DFT results

| crystal | space group | case | functional | remark | formation energy per atom [eV per atom] | measured |
|---|---|---|---|---|---|---|
| B2 ScRh | - | - | r2SCANh | - | -1.18 | formation enthalpy = -189 kJ/mol, or -0.979 eV/atom |
| CeTe3 | Cmcm | - | r2SCAN+rVV10 | - | -1.18 | - |
| fluorite-type CoSi2 | Fm-3m | - | r2SCAN+rVV10 | - | -0.42 | formation enthalpy = -99 kJ/mol (298 K) |
| Cs2In2(Te4O10)(TeO3)2 | P-1 | - | r2SCAN+D4 | - | -1.43 | - |
| PrPt2 | Fd-3m | - | rev-vdW-DF2 | - | -1.05 | - |
| pyrite-type ruthenium(IV) oxide | - | - | r2SCANh | - | -1.11 | RuO2 (P42/mnm): formation enthalpy = -72.8 kcal/mol (298 K) |
| KInS$_{2}$ | C2/c, no. 15 | - | LAK | - | -1.24 | - |
| orthorhombic perovskite calcium zirconate | - | - | rev-vdW-DF2 | - | -3.51 | formation enthalpy = -1767 kJ/mol, or -3.662 eV/atom (298 K, Kubaschewski's thermochemical tables) |
| monoclinic cupric oxide | C2/c, no. 15 | - | r2SCAN+rVV10 | - | -0.79 | formation enthalpy = -157.3 kJ/mol (tenorite, 298 K) |
| CsCl-type thallium(I) chloride | - | at the r2SCAN+rVV10 geometry | RPA | - | -1.16 | formation enthalpy = -204.9 kJ/mol (298 K) |
| dimorphite (tetraarsenic trisulfide) | - | - | HSE06+D3 | - | -0.07 | - |
| zinc-blende GaN | F-43m | - | MS2 | - | -0.48 | GaN (P63mc): formation enthalpy = -100 kJ/mol |
| lithium perchlorate | Pnma, no. 62 | - | HSE06+D3 | - | -0.63 | formation enthalpy = -382.2 kJ/mol, or -0.6602 eV/atom (298 K) |
| Ba$_{6}$SbB$_{3}$S$_{12}$ | P2$_{1}$/c, no. 14 | - | r2SCAN | - | -1.65 | - |
| rhenium heptoxide | P2$_{1}$2$_{1}$2$_{1}$, no. 19 | - | PBE0 | it relaxed far from the starting structure | -1.46 | formation enthalpy = -297.5 kcal/mol (298 K) |
| LiBa4Ga5Se12 | P-421c | - | LDA | - | -1.23 | - |